DFT results

Cs2NaAsO4 (P21/m); r2SCAN; V/N: 19 Å³/atom; vs experiment: volume 19.27 Å³/atom (diffraction)
CaAl2P2 (P6_3/mmc); r2SCAN; V/N: 21 Å³/atom